r²SCAN gives α-vanadium pentoxide in Pmmn, #59 (remark: without LO-TO splitting) a highest zone-center phonon frequency of 1055 cm-1. As measured, V2O5 (Pmmn) has a highest zone-centre phonon of 996 cm⁻¹ (layered V2O5 (PDF 41-1426), powder, operando Raman spectroscopy).
r²SCAN gives Cd1 Se2 Te1 Zn2 in Cmc2₁, #36 (remark: without LO-TO splitting) a highest zone-center phonon frequency of 211 cm-1.